MgCr2Te4 in #227
functional: r2SCAN fit to orders, Monte Carlo
Curie temperature from energy mapping: 177 K

Sc2TiPt5 in #123
functional: DFT-PBE
crystal density: 14.09 g/cm³
energy above the lowest-energy combination of other phases: 124 meV per atom
cohesive energy: 6.11 eV atom⁻¹
DOS(EF): 0.43 per eV per atom

LaNi2Al2 in #139
functional: DFT-r2SCAN
crystal density: 5.72 g/cm³
energy above the lowest-energy combination of other phases: 114 meV per atom
cohesive energy: 4.56 eV atom⁻¹
DOS(EF): 0.88 per eV per atom

V2O3F4 in #9
functional: r2SCAN+U
crystal density: 2.77 g/cm³
energy above the lowest-energy combination of other phases: 29 meV per atom

NaZnF3 in #204
functional: DFT-r2SCAN
ΔHf: -2.8 eV atom⁻¹
experiment: NaZnF3 (Pnma): formation enthalpy = -1344 kJ/mol (powder, 298 K, solution calorimetry in nitric acid)

Mn3Co2Si3 in #224
functional: DFT-PBE
volume: 11 A^3/atom

brownmillerite-type Sr2In2O5
functional: DFT-PBE
net magnetization: 0.0 μB/atom

CuZn(OH)4 in #6
functional: DFT-HSE06
calculated band gap Eg: 3.6 eV

LaAu2Ge2 in #139
functional: DFT-r2SCAN
compression modulus: 100 GPa

Lu10Mn12AlC18 in #217
functional: DFT-r2SCAN
net magnetization: 0.0 μB/atom

RuTa2N2 in #139
functional: DFT-r2SCAN
crystal density: 14.24 g/cm³
cohesive energy: 7.29 eV atom⁻¹
DOS(EF): 0.283 per eV per atom

WReB8 in P-6m2
functional: DFT-r2SCAN
net magnetization: 0.0 μB/atom

PHClF in #2
functional: r2SCAN+D4
lattice energy: 37.9 kJ/mol

CaEr6Ir2Po2 in #44, compare: mixture
functional: RPBE against the same mixture relaxed again
energy above the competing-phase mixture (RPBE): 66 meV per atom

Pa2TcCu in #225
functional: DFT-r2SCAN
net magnetization: 0.0 μB/atom

SmTaO4 in Cmc21
functional: r2SCAN+rVV10
remark: 4f moments left out
net magnetization: 0.0 μB/atom